DFT results

At the TM level, Ac4N2O2Se (C2/m) shows a volume of 24.2 Å³ per atom.

At the DFT (r2SCAN) level, AcK2LaSe4 (P2/m) shows a volume of 33.6 Å³ per atom.

At the HSE03 level, CuPt2Zn (I-4m2) shows a volume of 14.2 Å³ per atom.

According to DFT (PBEsol), KNa2O4P (I-42m) has a volume of 13.9 Å³ per atom.

At the r2SCAN+D4 level, anticotunnite Li2O shows a volume of 7.5 Å³ per atom. Measurements on Li2O (Fm-3m) find a volume of 8.23 Å³/atom (diffraction).

At the PET-MAD-S 1.6 (machine-learned potential) level, AlAs2In4P3 (R3m) shows a volume of 25.7 Å³ per atom.

According to MACE-MPA-0 (machine-learned potential), orthorhombic GdO3Sc (under uniaxial strain of -3% in the [001] direction) has a volume of 12.6 Å³ per atom. Measurements on unstrained GdO3Sc (Pnma) find a volume of 12.47 Å³/atom (diffraction).

At the DFT (PBEsol) level, ordered CuS0.5Te0.5 (I-42d) shows a volume of 20.2 Å³ per atom.

According to DFT (PBEsol), Al2BAs3 (Imm2) (+1% biaxial strain in the (100) plane) has a volume of 19.8 Å³ per atom.

At the DFT (r2SCAN) level, Ni2AuIn2 (P3m1) shows a volume of 16.8 Å³ per atom.

According to AM05, CaGeZn (P63/mmc) has a volume of 21.1 Å³ per atom.

At the DFT (PBEsol) level, As3La6SbSe2 (C2) shows a volume of 28.9 Å³ per atom.

At the GFN1-xTB (tight binding) level, CGeSi10 (P3m1) shows a volume of 20.3 Å³ per atom.

According to DFT (PBEsol), O6Ti2Zr (Cm) has a volume of 11.4 Å³ per atom.

At the DFT (r2SCAN) level, AlGa2Sb3 (I-4m2) shows a volume of 29.1 Å³ per atom.

According to PET-OMat-S (machine-learned potential), NbNiTi2 (Cmmm) has a volume of 15.6 Å³ per atom.